DFT results

orthorhombic Br2Pb / BLYP / theoretical E_g (direct) 3.09 eV; vs expt.: optical gap 3.97 eV (8 K, polarized reflectance)
beta-Cs2O4S / vdW-DF2 / theoretical bandgap energy 4.86 eV
CaCl2-type Br2Ca [#58] / PET-OMat (a learned potential that was trained on PBE), at its own relaxed structure and not DFT's / heat of formation -2.05 eV/atom; vs expt.: formation enthalpy -682.8 kJ/mol
bcc W / r2SCANh / volume 15.8 A^3/atom; vs expt.: volume 15.85 Å³/atom (diffraction)
P2Se5 [#14], based on the r²SCAN-rVV10 crystal structure / LAK / theoretical E_g (direct) 1.58 eV
K3SmGa3B12S12I [P6322] / PBEsol / volume 20.7 A^3/atom; vs expt.: volume 21.05 Å³/atom (293 K, diffraction)
Ba3NiO9Ta2 [#164] / revPBE+D3 / volume 13.6 A^3/atom; vs expt.: volume 13.53 Å³/atom (diffraction)
jeppeite (K2O13Ti6) / HSEsol / theoretical E_g (direct) 4.66 eV; vs expt.: band gap 3.5 eV (powder)
skutterudite IrSb3 / HSEsol / Debye temperature 321 K; vs expt.: Debye temperature 303 K (skutterudite)
O18Se5Sr2V3 [#62] / B3LYP / volume 15.4 A^3/atom; vs expt.: volume 14.57 Å³/atom (293 K, diffraction)
marcasite-type FeSe2 [#58] / r2SCANh / Fe spin moment 0.00 Bohr magnetons
alpha-Sn [#227] / r2SCAN0 / isotropic shear modulus 31.7 GPa / effective isotropic Young modulus Y 78.1 GPa / isotropic Poisson's ratio 0.231 / elastic modulus C11 78.1 GPa / elastic modulus C12 33.6 GPa / elastic modulus C13 33.6 GPa; vs expt.: C11 69 GPa (inelastic neutron scattering), C12 29 GPa (diamond); Sn (I41/amd): shear modulus 18.4 GPa (cast), Young's modulus 55 GPa (polycrystal, rolled), Poisson's ratio 0.34 (298 K)